Computed values

AM05 gives MgZrNi$_4$ intermetallic (No. 216) a formation energy of -0.41 eV atom⁻¹.
r²SCAN predicts that magnesium indium nitride (Mg$_2$InN) (No. 166) has a formation energy of -0.56 eV atom⁻¹.
PET-MAD-S 1.6+D3(BJ) (machine-learned potential) predicts that silver copper aluminum selenide (AgCuAl$_2$Se$_4$) (No. 82) has a formation energy of -0.72 eV atom⁻¹.
r²SCAN predicts that zinc scandium oxide (ZnSc$_2$O$_4$) (No. 227) has a formation energy of -3.19 eV atom⁻¹.
GGA-PBEsol predicts that Ag2Al2STeSe2 (C2) has a formation energy of -0.54 eV atom⁻¹.
mBEEF predicts that thallium lead chloride (Tl$_2$PbCl$_6$) (No. 164) has a formation energy of -1.00 eV atom⁻¹.
HSE gives La$_2$YMg intermetallic (No. 47) (remark: doubtful: it includes the strain energy of another functional's geometry) a formation energy of -0.03 eV atom⁻¹.
rev-vdW-DF2 gives In$_3$PBi$_2$ (No. 156) a formation energy of 0.05 eV atom⁻¹.
SevenNet-l3i5 (machine-learned potential) gives calcium indium nitride (Ca$_3$InN) (No. 221) a formation energy of -0.68 eV atom⁻¹.
HSE gives CaPdAgGa intermetallic (No. 160) (remark: doubtful: it includes the strain energy of another functional's geometry) a formation energy of -0.54 eV atom⁻¹.
PET-OMat-S (machine-learned potential) predicts that AgCuCdSiTe$_4$ (No. 82) has a formation energy of -0.18 eV atom⁻¹.
HSE predicts that AlGeO$_3$ (No. 162) (remark: doubtful: it includes the strain energy of another functional's geometry) has a formation energy of -2.40 eV atom⁻¹.
Experiment gives CoSi (P213) a formation enthalpy of -100.8 kJ/mol (298 K). r²SCAN gives CoSi (cobalt monosilicide) (No. 71) a formation energy of -0.34 eV atom⁻¹.
Experimentally, MgSb2O6 (bystromite (tetragonal), P42/mnm) has a formation enthalpy of -1743 kJ/mol, or -2.007 eV/atom (powder, 298.15 K, high-temperature oxide melt solution calorimetry). RPA@r2SCAN predicts that MgSb$_2$O$_6$ (magnesium antimonate) (No. 162) has a formation energy of -1.91 eV atom⁻¹.
r2SCAN+D3(BJ) gives ordered BaI$_{0.5}$Br$_{1.5}$ (No. 115) (remark: doubtful: it includes the strain energy of another functional's geometry) a formation energy of -2.62 eV atom⁻¹.
BEEF-vdW predicts that AlB2-type ScZn$_2$ has a formation energy of -0.35 eV atom⁻¹.